## Hf<sub>9</sub>Ru<sub>4</sub>Fe (space group P6<sub>3</sub>/mmc, No. 194)
DFT (PBE) results
atomic volume: 18.8 Å³ per atom

## TiV<sub>2</sub>NbO<sub>8</sub> (space group Cmmm, No. 65), (100) biaxial strain, ε = +2.4%
r2SCAN meta-GGA results
atomic volume: 11.0 Å³ per atom

## B2 HfIr
rVV10 results
atomic volume: 18.2 Å³ per atom

## VSiC<sub>2</sub> (space group P3m1, No. 156)
DFT (PBEsol) results
atomic volume: 10.8 Å³ per atom

## AuPdZn<sub>2</sub> (space group Fm-3m, No. 225)
DFT (PBE) results
atomic volume: 15.3 Å³ per atom

## ordered Sn<sub>0.5</sub>Ge<sub>0.5</sub>O<sub>2</sub> (space group P2<sub>1</sub>/c, No. 14), (001) biaxial strain, ε = +1%
vdW-DF2 results
atomic volume: 12.3 Å³ per atom

## L21 NbRu<sub>2</sub>Al
SevenNet-0 (machine-learned potential) results
atomic volume: 14.9 Å³ per atom
expt.: volume = 14.43 Å³/atom (diffraction)

## ordered InP<sub>0.5</sub>Sb<sub>0.5</sub> (space group R3m, No. 160)
MACE-MPA-0 (machine-learned potential) results
atomic volume: 31.2 Å³ per atom

## SnSi<sub>5</sub> (space group C2/m, No. 12)
PET-OMat-S (machine-learned potential) results
atomic volume: 22.6 Å³ per atom

## Hg<sub>2</sub>PCl (space group P3m1, No. 156)
optB88-vdW results
atomic volume: 29.3 Å³ per atom

## PbSnSe2 (space group R-3m)
DFT (PBE) results
atomic volume: 28.8 Å³ per atom

## 2H-CuScO2 (space group P63/mmc)
DFT (PBEsol) results
atomic volume: 12.5 Å³ per atom
expt.: volume = 12.74 Å³/atom (290 K, diffraction)

## TaNbSe<sub>5</sub> (space group Pmn2<sub>1</sub>, No. 31)
MACE-MPA-0+D3(BJ) (machine-learned potential) results
atomic volume: 31.3 Å³ per atom

## Eu<sub>2</sub>HgIn (space group Fm-3m, No. 225)
PET-OMat-S (machine-learned potential) results
atomic volume: 30.6 Å³ per atom

## LaY<sub>3</sub>O<sub>6</sub> (space group R3, No. 146), (0001) biaxial strain, ε = +1.2%
PET-OMat-S (machine-learned potential) results
atomic volume: 15.6 Å³ per atom

## ZrAl (space group P4/mmm, No. 123)
DFT (PBEsol) results
atomic volume: 18.8 Å³ per atom

## ordered Hg<sub>0.5</sub>Cd<sub>0.5</sub>Se (space group P3m1, No. 156)
DFT (PBEsol) results
atomic volume: 28.7 Å³ per atom

## B2 TiRu, at p = 2 GPa
DFT (PBE) results
atomic volume: 14.5 Å³ per atom
expt.: TiRu (Pm-3m) at ambient pressure: volume = 14.47 Å³/atom (diffraction)

## Al4PN2Sb (space group P3m1)
DFT (PBE) results
atomic volume: 16.4 Å³ per atom

## ordered GaTe<sub>0.5</sub>Se<sub>0.5</sub> (space group R-3m, No. 166), (11-20) biaxial strain, ε = +2%
PET-OMat-S (machine-learned potential) results
atomic volume: 24.2 Å³ per atom

## GeSiN<sub>2</sub>O (space group Cc, No. 9)
SevenNet-l3i5 (machine-learned potential) results
atomic volume: 13.1 Å³ per atom

## rock-salt VC (space group Fm-3m)
r2SCAN meta-GGA results
atomic volume: 8.9 Å³ per atom
expt.: volume = 9.14 Å³/atom (diffraction)

## In<sub>2</sub>GaAs<sub>3</sub> (space group I-4m2, No. 119)
DFT (PBE) results
atomic volume: 28.1 Å³ per atom

## chalcopyrite MgSiN<sub>2</sub> (space group I-42d, No. 122)
DFT-LDA results
atomic volume: 10.4 Å³ per atom

## ordered Cd<sub>0.5</sub>Hg<sub>0.5</sub>S (space group P-4m2, No. 115), -2% [110] uniaxial strain
MACE-MPA-0 (machine-learned potential) results
atomic volume: 26.6 Å³ per atom

## Cs<sub>2</sub>NaLaCl<sub>6</sub> (space group P4/mmm, No. 123), at p = 8 GPa
DFT (PBEsol) results
atomic volume: 26.4 Å³ per atom

## GeBi<sub>2</sub>Sb<sub>2</sub>Te<sub>7</sub> (space group P3m1, No. 156), (0001) biaxial strain, ε = +1.5%
rev-vdW-DF2 results
atomic volume: 32.9 Å³ per atom

## Mn<sub>3</sub>WO<sub>6</sub> (space group R3, No. 146)
MACE-MPA-0 (machine-learned potential) results
atomic volume: 12.5 Å³ per atom
expt.: Mn3WO6 (R-3): volume = 11.96 Å³/atom (diffraction)

## TiMoRu<sub>2</sub> (space group P4/mmm, No. 123)
DFT (PBE) results
atomic volume: 14.7 Å³ per atom

## ordered Ga<sub>0.8</sub>Al<sub>0.2</sub>P<sub>0.8</sub>As<sub>0.2</sub> (space group Imm2, No. 44), (001) biaxial strain, ε = -1.6%
PET-OMat-S (machine-learned potential) results
atomic volume: 21.0 Å³ per atom

## MnAg (space group Pm-3m)
SevenNet-0 (machine-learned potential) results
remark: not the ground state
atomic volume: 16.9 Å³ per atom

## La2LuAlO6 (space group C2/m)
MACE-MPA-0+D3(BJ) (machine-learned potential) results
atomic volume: 12.6 Å³ per atom